Calculations on AgIn2AsTe2 in No. 119 with r2SCAN+rVV10 yield a maximum directional lattice thermal conductivity at 300 K from the Boltzmann transport equation with r2SCAN of 2.31 W/m-K. Calculations on AgIn in No. 221 with DFT-r2SCAN yield a total magnetic moment per atom of 0.0 μB/atom. With a photodiode's simulation (drift-diffusion, with HSE06's gap and AMSET on r2SCAN's bands), we obtain for trechmannite (AgAsS2) (remark: for evenly absorbed light, since the calculation absorbs none) a photodiode 3 dB bandwidth of 0.58 GHz and a saturation current density J_sat of 126.9 A/cm². Calculations on Ca2Hf3O8 in C2/m with DFT-HSE06 yield a computed Eg^dir of 5.96 eV and a computed band gap with SOC of 5.82 eV. With DFT-HSE06, we obtain for perovskite dysprosium indate (remark: 4f levels left out) a computed Eg^dir of 4.26 eV and a computed band gap with SOC of 4.25 eV. With DFT-r2SCAN, we obtain for Hf2CdN in No. 63 a density of 12.26 g/cm³, an atomisation energy per atom of 5.65 eV per atom and a DOS at EF of 0.388 per eV per atom. With DFT-r2SCAN, we obtain for Ba3Ni2O6 in I4/mmm a density of 6.32 g/cm³, an energy above the lowest-energy combination of other phases of 94 meV atom⁻¹, an atomisation energy per atom of 5.00 eV per atom and a DOS at EF of 0.35 per eV per atom. With DFT-r2SCAN, we obtain for Sc2TiN3 in No. 71 a clean-limit London penetration depth (r2SCAN, with any spin-orbit correction) of 47 nm, a coherence length ξ of the defect-free superconductor from r2SCAN, with any correction for spin-orbit interaction of 933 nm, a λ × mean-squared phonon energy from r2SCAN (SOC correction included, if any) of 889 meV² and a logarithmic moment ω_log of the Eliashberg spectral function at the r2SCAN level, after any spin-orbit correction of 40.2 meV. With r2SCAN, with independent particles, we obtain for TiW7 in No. 123 a film extinction coefficient at 365 nm of 2.75 and a thin-film refractive index (n) at λ = 365 nm of 3.17. Calculations on PbSi3 in No. 115 with DFT-r2SCAN yield a density of 4.97 g/cm³, an energy above the lowest-energy combination of other phases of 286 meV atom⁻¹, an atomisation energy per atom of 3.92 eV per atom and a DOS at EF of 0.04 per eV per atom. Calculations on the (112) surface of Ba4Sn2Bi5 in P2/m with r2SCAN+rVV10 yield a work function φ of 3.5 eV. With DFT-r2SCAN, we obtain for MnCo8 in No. 139 a computed energy band gap of 0.0 eV. With DFT-HSE06, we obtain for Na2CdGe2S6 in No. 9 a computed energy band gap of 3.5 eV. With DFT-HSE06, we obtain for K3BiO4 in No. 2 a computed energy band gap of 2.9 eV. Calculations on Fe2AlB2 MAB phase with DFT-r2SCAN yield a heat of formation of -0.3 eV per atom. Calculations on BeZnGe2As4 in No. 82 with DFT-r2SCAN yield a maximum directional lattice thermal conductivity at 300 K from the Boltzmann transport equation with r2SCAN of 29.40 W/m-K. Calculations on AgMg2InSe4 in Pmn21 (temperature: 300) with DFT-PBEsol yield a κL along the c axis at 300 K from the phonon BTE with PBEsol of 1.83 W/m-K. In experiments on Ta3N5 (orthorhombic Ta3N5, Cmcm), the highest zone-centre phonon is 910 cm⁻¹ (film, 300 K, Raman spectroscopy). Calculations on Ta3N5 in Cmcm with r2SCAN, harmonic yield a r2SCAN frequency of the lowest optical mode at Γ (negative values denote imaginary frequencies) of 87 1/cm, an ω_max(Γ) (r2SCAN, no LO-TO splitting) of 898 1/cm, a lowest cell-doubling phonon frequency (r2SCAN, negative if imaginary) of 54 1/cm, a max. imag. phonon freq. (r2SCAN, listed as negative, 0 if none) of 0 1/cm, a highest r2SCAN phonon frequency of 955 1/cm and a r²SCAN mean phonon frequency of 401 1/cm. With an index that was given by hand, we obtain for TiTaSe in P4/nmm (gap: HSE06, wavelength: 365, period: 100, width: 30, height: 150) (remark: with an index that was given by hand) a polarization extinction ratio (PER) of the wire grid at 365 nm of 27.5 dB, a 365 nm transmittance as a wire-grid polarizer of 66 %, a thin-film refractive index (n) at λ = 365 nm of 2.35 and a film extinction coefficient at 365 nm of 2.55. With DFT-r2SCAN, we obtain for Mn2VO5 in C2/c a heat of formation of -2.3 eV per atom. With DFT-r2SCAN, we obtain for MgCoZn in No. 115 (remark: the magnetic order is undecided) a total magnetic moment per atom of 0.5 μB/atom. With DFT-r2SCAN, we obtain for Th3UN6 in R-3 a total magnetic moment per atom of 0.0 μB/atom. Calculations on V4W3Al in Im-3m with r2SCAN, from the optical spectrum yield a free-carrier plasma energy of 4.52 eV. Calculations on LiCd2GaS4 in No. 121 with DFT-r2SCAN yield a density of 3.93 g/cm³, an energy above the lowest-energy combination of other phases of 6 meV atom⁻¹ and an atomisation energy per atom of 3.29 eV per atom.